compound & space group & case & theory & remark & result & experiment \\
\hline
WMoCo6 & P-6m2 & +2% uniaxial strain along [11-20] & RPBE & - & electronic DOS in a window of about ±0.2 eV centered on the Fermi energy 0.764 states/eV per atom; near-E$_{F}$ spin polarization -12.05 %; maximum atom-resolved spin moment 0.366 μB & - \\
GaSbP$_{2}$ & P$\bar{4}$m2, #115 & on the lattice of GaAlP2 & GGA-PBEsol & - & electronic DOS in a window of about ±0.2 eV centered on the Fermi energy 0.582 states/eV per atom & - \\
GeSi$_{3}$C$_{6}$ & R3m, #160 & at 8 GPa & r²SCAN & - & electronic DOS in a window of about ±0.2 eV centered on the Fermi energy 0.202 states/eV per atom & - \\
In & I4/mmm & - & PBE+D3 & - & electronic DOS in a window of about ±0.2 eV centered on the Fermi energy 0.441 states/eV per atom; mean magnitude of the group velocity on the Fermi surface 14.90 10⁵ m/s; shear modulus (VRH average) 5.21 GPa; Young's modulus (Voigt–Reuss–Hill average) 14.98 GPa; elastic modulus C$_{11}$ 46.75 GPa; elastic modulus C$_{12}$ 34.19 GPa & shear modulus 3.63 GPa (A6 (tetragonal)), Young's modulus 10.5 GPa (298 K), C11 45.4 GPa (body-centered tetragonal, single crystal, 298 K, adiabatic), C12 39.5 GPa (single crystal, 293 K) \\
LiNd$_{2}$AgP$_{4}$ (lithium neodymium silver phosphide) & P$\bar{4}$m2, #115 & on the lattice of LiNd2AgAs4 & GGA-PBE & doubtful & electronic DOS in a window of about ±0.2 eV centered on the Fermi energy 0.709 states/eV per atom; near-E$_{F}$ spin polarization 57.30 % & - \\
TaW$_{2}$ intermetallic & Fmmm, #69 & -2.4% biaxial strain in the (001) plane & GGA-PBE & - & electronic DOS in a window of about ±0.2 eV centered on the Fermi energy 0.449 states/eV per atom; mean magnitude of the group velocity on the Fermi surface 7.593 10⁵ m/s; strain energy E$_{s}$ 26.65 meV/atom; mean in-plane stress σ$_{∥}$ (positive = tensile) -11.13 GPa & - \\
tungsten phosphide & P6$_{3}$mc, #186 & - & rev-vdW-DF2 & - & electronic DOS in a window of about ±0.2 eV centered on the Fermi energy 0.667 states/eV per atom; mean magnitude of the group velocity on the Fermi surface 4.369 10⁵ m/s & - \\
SrCu$_{2}$As$_{2}$ (strontium copper arsenide) & I4/mmm, #139 & - & DFT-LDA & - & electronic DOS in a window of about ±0.2 eV centered on the Fermi energy 0.391 states/eV per atom & - \\
iron monoaluminide & Pm$\bar{3}$m, #221 & - & r²SCAN & - & electronic DOS in a window of about ±0.2 eV centered on the Fermi energy 1.031 states/eV per atom; mean magnitude of the group velocity on the Fermi surface 3.193 10⁵ m/s; near-E$_{F}$ spin polarization -81.66 %; maximum atom-resolved spin moment 0.867 μB & ordered moment 0 μB (for Fe) \\
rock-salt scandium mononitride & - & on the lattice of HfN & DFT-LDA & - & electronic DOS in a window of about ±0.2 eV centered on the Fermi energy 0.030 states/eV per atom & - \\
lanthanum nitride & Fm$\bar{3}$m, #225 & on the lattice of LaO & GGA-PBEsol & - & electronic DOS in a window of about ±0.2 eV centered on the Fermi energy 0.239 states/eV per atom; mean magnitude of the group velocity on the Fermi surface 4.105 10⁵ m/s; shear modulus (VRH average) 74.66 GPa; Young's modulus (Voigt–Reuss–Hill average) 196.1 GPa; elastic modulus C$_{11}$ 305.9 GPa; elastic modulus C$_{12}$ 109.8 GPa & - \\
Ta$_{3}$V$_{3}$Sb$_{2}$ (tantalum vanadium antimonide) & Pmm2, #25 & - & WC & doubtful & electronic DOS in a window of about ±0.2 eV centered on the Fermi energy 0.509 states/eV per atom & - \\
damiaoite (PtIn$_{2}$) & - & - & GGA-PBEsol & - & electronic DOS in a window of about ±0.2 eV centered on the Fermi energy 0.373 states/eV per atom; mean magnitude of the group velocity on the Fermi surface 11.54 10⁵ m/s & - \\
FeF2 & P42/mnm & - & PBEsol+U & not the ground state & electronic DOS in a window of about ±0.2 eV centered on the Fermi energy 0.454 states/eV per atom; near-E$_{F}$ spin polarization -100 %; maximum atom-resolved spin moment 3.829 μB & ordered moment 4 μB (for Fe, 23 K) \\
MnPtPdNi intermetallic & Pmmm, #47 & - & GGA-PBEsol & - & electronic DOS in a window of about ±0.2 eV centered on the Fermi energy 0.953 states/eV per atom; mean magnitude of the group velocity on the Fermi surface 3.166 10⁵ m/s; near-E$_{F}$ spin polarization 7.84 %; maximum atom-resolved spin moment 3.493 μB & - \\
YRe$_{2}$SiC & Cmcm, #63 & -0.75% uniaxial strain along [100] & GGA-PBE & - & electronic DOS in a window of about ±0.2 eV centered on the Fermi energy 0.439 states/eV per atom & - \\
ZrTi2N3 & Immm & -3% uniaxial strain along [010] & GGA-PBE & - & electronic DOS in a window of about ±0.2 eV centered on the Fermi energy 0.412 states/eV per atom; strain energy E$_{s}$ 15.66 meV/atom; σ$_{uniaxial}$ (tensile > 0) -16.18 GPa & - \\
nickel monosilicide & Pmmn, #59 & - & GGA-PBEsol & - & electronic DOS in a window of about ±0.2 eV centered on the Fermi energy 0.290 states/eV per atom; mean magnitude of the group velocity on the Fermi surface 5.588 10⁵ m/s & - \\
W$_{4}$MoN$_{5}$ (tungsten molybdenum nitride) & P$\bar{6}$m2, #187 & -2% biaxial strain in the (0001) plane & LAK & - & electronic DOS in a window of about ±0.2 eV centered on the Fermi energy 0.484 states/eV per atom; strain energy E$_{s}$ 19.39 meV/atom; mean in-plane stress σ$_{∥}$ (positive = tensile) -14.81 GPa & - \\
Ag3CuCo2Sn2 & P-4m2 & - & GGA-PBEsol & - & electronic DOS in a window of about ±0.2 eV centered on the Fermi energy 0.680 states/eV per atom; near-E$_{F}$ spin polarization -32.21 %; maximum atom-resolved spin moment 0.998 μB & - \\
Sn5C3Ge2 & R3m & - & GGA-PBEsol & - & electronic DOS in a window of about ±0.2 eV centered on the Fermi energy 0.258 states/eV per atom & - \\
Au$_{4}$Ag intermetallic & R$\bar{3}$m, #166 & - & RPBE & - & electronic DOS in a window of about ±0.2 eV centered on the Fermi energy 0.282 states/eV per atom & - \\
Ti$_{2}$SiGe & Pmmm, #47 & -0.75% biaxial strain in the (001) plane & GGA-PBE & - & electronic DOS in a window of about ±0.2 eV centered on the Fermi energy 0.588 states/eV per atom; mean in-plane stress σ$_{∥}$ (positive = tensile) -1.567 GPa & - \\
Ag$_{2}$Sn$_{3}$ intermetallic & P$\bar{3}$m1, #164 & -3% uniaxial strain along [11-20] & LAK & - & electronic DOS in a window of about ±0.2 eV centered on the Fermi energy 0.415 states/eV per atom & - \\